First-principles data

1. orthorhombic RbZnCrF6 (rubidium zinc chromium fluoride) [Imma, no. 74]: PBE+U volume 16.0 Å³/atom
2. Lu2CdS4 thiospinel, -1.6% biaxial strain in the (001) plane: MACE-MPA-0 (machine-learned potential) volume 24.4 Å³/atom; vs lab value: unstrained Lu2CdS4 (Fd-3m): volume 23.41 Å³/atom (diffraction)
3. PdSb2 [Pa-3]: PET-OMat-S (machine-learned potential) volume 23.6 Å³/atom; vs lab value: volume 22.45 Å³/atom (diffraction)
4. orthorhombic ordered Ba0.5Sr0.5ZrO3 [Amm2, no. 38], +1.2% biaxial strain in the (001) plane: DFT-PBEsol volume 14.6 Å³/atom
5. trigonal InB2N2Sb [P3m1, no. 156], at 1.5 GPa: rev-vdW-DF2 volume 12.0 Å³/atom
6. BaSiN2 [Cmce], +1% uniaxial strain along [010]: DFT-PBE volume 15.8 Å³/atom; vs lab value: unstrained BaSiN2 (Cmce): volume 15.09 Å³/atom (150 K, diffraction)
7. O3-NaVS2 [R-3m, no. 166]: DFT-PBEsol (remark: not the ground state) volume 17.5 Å³/atom; vs lab value: NaVS2 (R3m): volume 16.98 Å³/atom (diffraction)
8. tetragonal SrHfO3 [I4/mcm], +2.25% uniaxial strain along [100]: DFT-PBE volume 14.1 Å³/atom